{"formula": "YbCuTeF", "sg": "P4/nmm", "xc": "r2SCAN", "computed energy gap [eV]": 0.8}
{"formula": "MgBe2O3", "sg": "Cc", "xc": "HSE06", "computed energy gap [eV]": 7.2}
{"formula": "CsBiSc2Se6", "sg": "Cm", "xc": "HSE06+D3", "computed energy gap [eV]": 1.7}
{"formula": "FeTa4Te4", "sg": "Cccm", "xc": "r2SCAN+rVV10", "computed energy gap [eV]": 0.0}
{"formula": "MgIn2F4", "sg": "I4/mmm", "xc": "HSE06", "computed energy gap [eV]": 3.3}
{"formula": "Al3PS3", "sg": "Cm", "xc": "HSE06", "computed energy gap [eV]": 2.4}
{"formula": "HgIn2Te4", "sg": "I-42m", "xc": "r2SCAN", "computed energy gap [eV]": 0.9, "observed": "band gap = 0.9 eV (defect stannite, single crystal, 300 K, direct, E perpendicular to c, electroreflectance)"}
{"formula": "cupric fluoride", "sg": "Pna21", "xc": "r2SCAN+D4", "computed energy gap [eV]": 1.1}
{"formula": "CaWO4", "sg": "I41/amd", "xc": "HSE06", "computed energy gap [eV]": 6.1}
{"formula": "ZnBrCl", "sg": "Cmc21", "xc": "HSE06+D3", "computed energy gap [eV]": 4.9}
{"formula": "gamma-cesium lead triiodide", "sg": "Pnma", "xc": "r2SCAN", "computed energy gap [eV]": 2.9}
{"formula": "NaTl2LuF6", "sg": "Fm-3m", "xc": "HSE06", "computed energy gap [eV]": 5.7}
{"formula": "BaRhAs", "sg": "P213", "xc": "HSE06", "computed energy gap [eV]": 0.0}
{"formula": "Cs2BeB2O5", "sg": "Imm2", "xc": "HSE06", "computed energy gap [eV]": 5.1}
{"formula": "BaHf(BO3)2", "sg": "R-3m", "xc": "r2SCAN", "computed energy gap [eV]": 5.0}
{"formula": "SrPdF6", "sg": "R-3m", "xc": "r2SCAN+rVV10", "computed energy gap [eV]": 2.5}
{"formula": "perovskite ThTaN3", "xc": "HSE06", "computed energy gap [eV]": 0.9}
{"formula": "K2NaS3", "sg": "Amm2", "xc": "HSE06", "computed energy gap [eV]": 2.4}
{"formula": "GeSe2", "sg": "P42/nmc", "xc": "r2SCAN+D4", "computed energy gap [eV]": 0.5, "observed": "GeSe2 (amorphous, glass): optical gap = 2.24 eV (approximate)"}
{"formula": "YbHfTa3Ge4", "sg": "P21", "xc": "r2SCAN", "computed energy gap [eV]": 0.0}
{"formula": "Tl3PbF5", "sg": "P4/nmm", "xc": "an optimally tuned hybrid with spin-orbit coupling", "computed energy gap [eV]": 5.0}
{"formula": "EuTiN2", "sg": "Pmmn", "xc": "r2SCAN", "computed energy gap [eV]": 0.0}
{"formula": "ThOS", "sg": "P4/nmm", "xc": "HSE06", "computed energy gap [eV]": 2.0, "observed": "band gap = 2.22 eV (single crystal, single-crystal optical absorption)"}
{"formula": "Cs2SrCaH6", "sg": "Fm-3m", "xc": "r2SCAN", "computed energy gap [eV]": 3.5}